{"formula": "Ag2CaGeS4", "sg": "I222, #23", "xc": "HISS+SOC", "atomic volume [Å³ per atom]": 22.0}
{"formula": "tetragonal SrZrO3", "sg": "I4/mcm", "xc": "r2SCAN+D3(BJ)-ATM", "atomic volume [Å³ per atom]": 13.8, "observed": "SrZrO3 (Pnma): volume = 13.79 Å³/atom (diffraction)"}
{"formula": "trigonal Se", "sg": "P3121", "xc": "PET-OMAD-S+D3(BJ) (machine-learned potential)", "remark": "doubtful: it relaxed to a cell whose proportions differ from the given one's by over 8%", "atomic volume [Å³ per atom]": 22.4, "observed": "volume = 26.10 Å³/atom (diffraction)"}
{"formula": "1T-TaS2", "sg": "P-3m1, #164", "case": "-1.2% biaxial strain parallel to (0001)", "xc": "LDA", "atomic volume [Å³ per atom]": 17.4, "observed": "unstrained TaS2 (Fmm2): volume = 35.06 Å³/atom (diffraction)"}